DFT results

Crystal	Space group	Case	measured	Method	Volume [Å³/atom]
HfSn<sub>4</sub>S<sub>4</sub>Se<sub>6</sub>	P3m1	biaxially strained by -1% in the (0001) plane	-	rev-vdW-DF2	24.5
Y<sub>2</sub>ScNbO<sub>7</sub>	Cmcm	-	-	MACE-MPA-0 (machine-learned potential)	13.0
HfZrAg	P4/mmm	-	-	DFT (PBEsol)	20.2
PbHgSe<sub>2</sub>	P4/mmm	-	-	BEEF-vdW	28.9
VRe	R-3m	-	-	SOGGA	14.0
Zr2CuAs2	P63/mmc	-	-	MS-PBEl	17.8
SiO<sub>2</sub>	P2<sub>1</sub>	-	SiO2 (P3221): volume 13.03 Å³/atom (diffraction)	MS0	15.4
V5Cr3	P4/mmm	+1% uniaxial strain along [110]	-	DFT (r2SCAN)	12.4